{"compound": "VGe2Bi", "space_group": "R3m", "method": "rev-vdW-DF2", "magnetic moment [μB per atom]": 0.36}
{"compound": "NiMoAl10", "space_group": "P312", "method": "rSCAN", "D(E) averaged from about 0.4 eV below to about 0.4 eV above E_F [states/eV per atom]": 0.473}
{"compound": "BiSbSeTe2", "system": "atomically thin sheet", "method": "PBEsol", "lattice parameter a [Å]": 4.212, "lattice parameter b [Å]": 7.308, "⟨d_NN⟩ [Å]": 2.984, "thickness t measured between outermost atomic centres [Å]": 7.155}
{"compound": "w-BN", "space_group": "P63mc", "system": "(10-10) in-plane biaxial strain of -2%", "method": "PET-OMAD-S (machine-learned potential)", "remark": "without LO-TO splitting", "maximum zone-center phonon frequency (no LO-TO splitting) [cm-1]": 1154, "experiment": "unstrained BN (hexagonal, AA' stacking, P63/mmc): highest zone-centre phonon = 1367 cm⁻¹ (infrared spectroscopy)"}